DFT results

| Crystal | Symmetry | Case | experiment | Functional | Remark | Result |
|---|---|---|---|---|---|---|
| Na3Ba3Sb2Bi | P-62m | +3.6% shear strain between [11-20] and [0001] | - | DD-r2SCANH | - | calculated smallest direct gap 1.494 eV |
| Sc-Pt-Au compound Sc3PtAu2 | #123 | lattice fixed to that of Sc3PtNi2 | - | HSE06 | doubtful | density of states within about 0.2 eV of the Fermi level 0.411 states/eV per atom |
| Ti2FeIr2PdAl2 | #115 | - | - | PET-OMat-S (machine-learned potential) | without LO-TO splitting | highest zone-center phonon 366 cm-1 |
| Ta2O5 | Cmmm | - | Ta2O5 (Pmmm): volume = 12.73 Å³/atom (diffraction) | PBEsol | - | volume 14 Å³/atom |
| ordered Hf0.25Zr0.75S0.75Se1.25 | #8 | - | - | PET-OMat-S+D3(BJ) (machine-learned potential) | - | volume 23 Å³/atom |
| Pd-Au-In compound Pd7AuIn4 | #187 | - | - | PET-OMat-S (machine-learned potential) | without LO-TO splitting | highest zone-center phonon 188 cm-1 |
| scandium tantalum oxide ScTa3O9 | #62 | - | - | r2SCAN | - | hole mass (harmonic mean over directions) 1.653 m_e |
| Hf3TaSiGe | #5 | - | - | PBEsol | - | density of states within about 0.4 eV of the Fermi level 0.409 states/eV per atom |
| CuIn4Sb4S | #160 | - | - | PBEsol | - | calculated band gap 0.0 eV |
| C8H8I4 | #14 | +3% [010] uniaxial strain | - | HSE06+D3(BJ) | - | calculated smallest direct gap 3.605 eV; hole mass (harmonic mean over directions) 1.307 m_e |
| ordered Ti4Mo0.5W0.5Co3 | #139 | - | - | r2SCAN | doubtful: a missing or small moment may come from starting with too little spin, or none | formation energy -0.2 eV/atom |
| Ba2LiAg3Al4 | P-4m2 | - | - | PBEsol | - | formation energy -0.2 eV/atom |
| FePtO4 | Imm2 | - | - | GAM | - | magnetic moment 0.0 μB/atom |
| titanium vanadium oxide TiVO4 | #113 | - | - | r2SCAN | - | magnetic moment 0.2 μB/atom |
| VMoN2 | Pmm2 | - | - | PBEsol | - | formation energy -1.0 eV/atom |
| nickel silicide NiSi2 | #225 | (001) in-plane biaxial strain of +0.75% | unstrained NiSi2 (Fm-3m): volume = 13.17 Å³/atom (diffraction) | WC | - | volume 13 Å³/atom |